Calculated properties

- (100) Hf₂CoGe₂ surface (P4/mbm), thickness t = 6.2 Å: PBEsol work function φ 4.01 eV
- (101) Sr₅O₄ surface (I4/m), thickness t = 8.8 Å: r2SCAN work function φ 2.79 eV
- (101̄0) Ca₆Pd₂Ge surface (P6̄2m), thickness t = 13.4 Å: r2SCAN work function φ 2.79 eV
- (110) Heusler TaNi₂Al surface, thickness t = 6.3 Å: PBEsol work function φ 4.49 eV
- (110) Co₅GeSi₄ surface (P4/m), thickness t = 13.6 Å: HSE06 work function φ 4.64 eV
- ScRu₂Bi, (110)-oriented slab, thickness ≈ 9 Å, Cu substituted for the outermost Ru: r2SCAN work function φ 4.05 eV
- (001) NbWB surface (Cmcm), thickness t = 6.3 Å: HSE06 work function φ 3.67 eV
- (001) AuSn surface (Pnma), thickness t = 5.6 Å: r2SCAN work function φ 4.39 eV
- (110) TaRuAu surface (I4mm), thickness t = 11.7 Å: PBEsol work function φ 4.88 eV
- (010) UFeSi surface (Pnma), thickness t = 5.8 Å: SOGGA work function φ 3.99 eV
- (101) TiNi₈ surface (I4/mmm), thickness t = 12.7 Å: PBEsol work function φ 4.85 eV
- (101̄1) TiAg₂ surface (P6/mmm), thickness t = 6.7 Å: PBEsol work function φ 4.52 eV
- (101̄1) Ag₂CuAl₂ surface (R3̄m), thickness t = 7.4 Å: LDA work function φ 4.30 eV
- (001) ThCrS₃ surface (Pnma), thickness t = 11.7 Å: PBEsol (remark: not the ground state) work function φ 4.17 eV
- (100) MgY₂Cu₂ surface (P4/mbm), thickness t = 11.4 Å: r2SCAN work function φ 3.17 eV
- Sr2CuSi (R3m), (11-20) surface, 10.4 Å film: r2SCAN work function φ 2.83 eV
- (100) Pd₇AlGe₂ surface (I4/mmm), thickness t = 4.0 Å: HISS work function φ 4.61 eV
- (100) MnAuAg surface (I4mm), thickness t = 6.6 Å: r2SCAN work function φ 4.09 eV
- Te (Pm-3m), (001) surface, 13.0 Å film: mBEEF (remark: doubtful) work function φ 5.04 eV; vs experimental value: Te (P3121): work function = 4.95 eV
- (112̄0) Sc₂AsTe surface (R3̄m), thickness t = 13.8 Å: r2SCAN work function φ 3.50 eV
- (0001) YbAl₂Ge₂ surface (P3̄m1), thickness t = 6.7 Å: PBEsol work function φ 4.19 eV
- Ca₂MgIn₆, (101̄0)-oriented slab, approximately 11 Å thick, indexed in the ordered unit cell, with Ga on the outermost In sites: r2SCAN work function φ 3.40 eV
- (101) Hf₄NbZn₅ surface (P4/mmm), thickness t = 6.5 Å: HSE06 work function φ 4.07 eV
- (101) Ru₄PdSi₅ surface (P4/mmm), thickness t = 11.4 Å: r2SCAN work function φ 4.78 eV
- (100) ZrMoSi surface (Pnma), thickness t = 6.9 Å: r2SCAN work function φ 2.88 eV
- (100) Mn₃Ga₂Al₂ surface (C2/m), thickness t = 4.0 Å: LDA work function φ 4.44 eV
- (010) Ge₉C surface (Cm), thickness t = 5.8 Å: r2SCAN work function φ 4.97 eV
- BaZnIn (C2/m), (010) surface, 10.0 Å film: PBEsol work function φ 3.09 eV
- (101̄1) Rh₂Ni₃ surface (R3̄m), thickness t = 4.5 Å: PBEsol work function φ 4.97 eV
- (001) BaSrGe₃ surface (Cmcm), thickness t = 4.2 Å: r2SCAN work function φ 2.89 eV
- (110) Co₂ZnGe surface (P4/mmm), thickness t = 4.0 Å: PBEsol work function φ 4.77 eV
- (100) TiTa₈ surface (I4/mmm), thickness t = 9.8 Å: r2SCAN work function φ 3.77 eV